How well do first-principles methods describe Tm (P63/mmc)?

Band gap: calculated: DFT-PBE 0.00 eV; DFT-r2SCAN 0.00 eV; WC 0.00 eV | experiment: 0 eV (a metal, no gap)
Lattice constant a: calculated: DFT-PBE 3.652 Å | experiment: 3.53 Å (hcp); 3.54 Å (hcp, 298 K); 3.537 Å (hcp, 293 K)
Density: calculated: DFT-PBE 8.192 g/cm³ | experiment: 9.318 g/cm³ (hcp); 9.32 g/cm³; 9.332 g/cm³ (hexagonal)
Lattice constant c: calculated: DFT-PBE 5.929 Å | experiment: 5.555 Å; 5.558 Å (hcp); 5.55 Å (hcp, 298 K)
Net moment: calculated: DFT-r2SCAN 1.095 μB/atom; DFT-PBE 1.034 μB/atom; WC 1.064 μB/atom | experiment: 7.14 μB (saturation moment per atom, extrapolated to 0 K); 7.1 μB (saturation moment per atom, hcp); 7.12 μB (saturation moment per atom, observed saturation moment)
Volume: calculated: DFT-PBE 34.24 Å³/atom; PET-OMat-S (machine-learned potential) 30.45 Å³/atom; DFT-r2SCAN 32.93 Å³/atom | experiment: 30.27 Å³/atom (diffraction)